First-principles data

Measurements on GdCrO3 (Pnma) find a volume of 11.13 Å³/atom (diffraction). With r2SCAN+U, we obtain for orthorhombic GdCrO₃ a volume per atom of 11.2 A^3/atom.
Calculations on YCo3Ga2 (P6/mmm) with r2SCAN, from the Fermi surface yield a mean free-carrier plasma frequency ω_pl of 1.78 eV.